First-principles data

| Crystal | Symmetry | System | Theory | Remark | Result | measured |
|---|---|---|---|---|---|---|
| Co1 Cu2 Pd6 | Immm | - | MACE-MPA-0 (machine-learned potential) | - | formation energy -0.02 eV/atom | - |
| P2 Ta1 Ti1 | Pc | - | SOGGA | - | density of states within about 0.4 eV of the Fermi energy 0.662 states/eV per atom | - |
| As3 Ga4 Sb1 | I-42m | neutral Sb self-interstitial (Sb_i), 32 atoms per supercell | LDA | - | calculated energy of the lowest unoccupied state relative to the highest occupied state 0.000 eV | - |
| Al4 Co2 Fe1 | I4/mmm | - | LDA | - | density of states within about 0.4 eV of the Fermi energy 0.507 states/eV per atom; largest atomic spin magnetic moment 0.002 Bohr magnetons | - |
| Hf3 S2 Se6 Ta1 | P2/m | neutral Se on the S site (SeS), 36-atom host supercell, chemical potentials taken from the elemental phases | rVV10 | - | ΔEf 0.62 eV | - |
| Gd1 P5 | P21/m | - | PBEsol | - | shortest interatomic distance d_min 2.169 Å | - |
| perovskite GdInO3 | - | (100) surface plane, 8.8 Å thick film | PBEsol | - | ionisation energy 5.73 eV | - |
| mitrofanovite Pt3Te4 | R-3m | Sc replacing Pt (ScPt) (next to 3 Pt and 3 Te), 1 out of 12 | r²SCAN | - | substitution energy E_sub -1.21 eV | - |
| Bi2 Ca1 Li2 Na2 | R-3m | (11-20) surface plane, 9.9 Å thick film | r²SCAN | - | EA 2.82 eV | - |
| beta-InSe | P63/mmc | - | HSE06+D3(BJ) | - | calculated widest band gap in the vicinity of the Fermi level 1.251 eV; calculated energy of the lowest unoccupied state relative to the highest occupied state 1.251 eV | band gap 1.28 eV |
| orthorhombic MnCoGe | - | (010) surface plane, 7.4 Å thick film | HSEsol | doubtful: it includes the strain energy of another functional's geometry | surface energy γ 1.49 J/m2 | - |
| Ir1 Ni5 Pt4 | P4/mmm | (101) surface plane, 10.6 Å thick film | PET-OMat-S (machine-learned potential) | - | surface energy γ 2.20 J/m2 | - |
| Ca1 Ru4 Sn6 | I-42m | Bi replacing Sn (BiSn) (site 1 of 2), 1 out of 18 | PET-OMAD-S (machine-learned potential) | - | substitution energy E_sub 0.62 eV | - |
| SrAs | P-6m2 | (11-20) surface, 7.2 Å film | PET-OMat-S (machine-learned potential) | - | surface energy γ 0.66 J/m2 | - |
| Al3 Au1 Hf3 Ni1 Pd1 | P3 | - | LDA | - | density of states within about 0.4 eV of the Fermi energy 0.549 states/eV per atom | - |
| SiC | P3m1 | W substituting for Si (site 1 of 5), 1 in 20 | PBEsol | doubtful | substitution energy E_sub 4.60 eV | - |